First-principles data

Formula	Symmetry	Functional	Result	experiment
ZnRhTa$_2$	P4/mmm	r2SCAN	volume 15.8 Å³/atom	-
ZrB3	P-3m1	r2SCAN	volume 9.9 Å³/atom	-
Ti3CrC	P4/mmm	r2SCAN	highest magnetic moment on any atom 2.35 μB; volume magnetization μ$_{0M}$ 0.00 T; absolute value of the spin polarization at E$_F$ 0.00 %; energy by which FM order is favored over the best competing order -325 meV per magnetic atom	-
LaAl4Si3	Pc	the learned potential PET-MAD, at its own relaxed structure and not DFT's	MLIP-relaxed volume 20.53 Å³/atom; E$_f$ (MLIP energies, MLIP-relaxed geometries) -0.208 eV/atom; ΔE$_{MLIP}$ vs. competing phases (all phases MLIP-relaxed) 85 meV per atom	-
GaZnN$_2$	R3m	r2SCAN	ΔH$_f$ -0.27 eV/atom	-
Au$_5$Fe$_2$As$_3$	P1	r2SCAN+rVV10	crystal density 12.98 g/cm^3; energy relative to competing phases 135 meV per atom; E$_{coh}$ per atom 3.75 eV/atom; N(E$_F$) 0.35 per eV per atom	-
Mn$_4$WB$_2$	Cmmm	r2SCAN	G-modulus 131 GPa; Young's modulus 316 GPa	-
AgLi$_4$O$_3$	Pmmm	r2SCAN	crystal density 3.88 g/cm^3; energy relative to competing phases 71 meV per atom; E$_{coh}$ per atom 3.71 eV/atom	-
LaSbAs$_2$	Cm	HSE06	calculated bandgap energy 0.00 eV	-
Ir$_2$NiO$_5$	C2/m	r2SCAN+U	crystal density 9.40 g/cm^3; energy relative to competing phases 393 meV per atom	-
Co$_2$BaC$_2$	P4/mbm	r2SCAN	highest magnetic moment on any atom 0.53 μB; volume magnetization μ$_{0M}$ 0.00 T; absolute value of the spin polarization at E$_F$ 0.00 %; energy by which FM order is favored over the best competing order -23.2 meV per magnetic atom	-
metaboric acid	P2$_1$2$_1$2$_1$	r2SCAN+rVV10	volume 6.7 Å³/atom	HBO2 (P21/c): volume 8.87 Å³/atom (diffraction)
VNbSrO$_6$	P2$_1$/c	r2SCAN+rVV10	magnetic moment per atom 0.00 μB per atom	-
Au$_5$Ti$_2$As$_2$	I4/mmm	r2SCAN+rVV10	crystal density 12.54 g/cm^3; energy relative to competing phases 224 meV per atom; E$_{coh}$ per atom 4.15 eV/atom; N(E$_F$) 0.42 per eV per atom	-
Rh$_2$Mn$_2$MgP$_4$	Cmcm	r2SCAN+rVV10	volume 14.9 Å³/atom	-
Be$_8$MgP$_6$	P2/m	r2SCAN	volume 13.6 Å³/atom	-
Rh$_2$FeCuO$_5$	Cmc2$_1$	r2SCAN+U	highest magnetic moment on any atom 3.81 μB; volume magnetization μ$_{0M}$ 0.00 T; energy by which FM order is favored over the best competing order -163 meV per magnetic atom	-
FeZnBi$_2$Te$_5$	P$\bar{3}$m1	r2SCAN+rVV10	magnetic moment per atom 0.00 μB per atom	-
Sn$_3$O$_5$Te	Cmc2$_1$	r2SCAN+rVV10	ΔH$_f$ -1.24 eV/atom	-
Co$_5$Mn$_2$Ca	P$\bar{3}$m1	r2SCAN	ΔH$_f$ -0.09 eV/atom	-
MnNiO$_3$	R3c	r2SCAN+U	crystal density 5.72 g/cm^3; energy relative to competing phases 72 meV per atom	-
Pt$_5$Ge	C2/m	r2SCAN	ΔH$_f$ -0.20 eV/atom	-
ZrAl3-type TlPd$_3$	I4/mmm	r2SCAN	magnetic moment per atom 0.00 μB per atom	-
SrCuO	P4/nmm	r2SCAN	crystal density 5.94 g/cm^3; energy relative to competing phases 161 meV per atom; E$_{coh}$ per atom 4.67 eV/atom; N(E$_F$) 0.08 per eV per atom	-